Calculations on beta-MnS (F-43m) with DFT-PBEsol yield a lattice constant a of 5.351 Å. In experiments on MnS (F-43m), a = 5.6 Å (sphalerite, 298 K).

With RPBE, we obtain for alpha-SnO (P4/nmm) a volume of 22.1 Å³ per atom. Measurements on it find a volume of 17.46 Å³/atom (diffraction).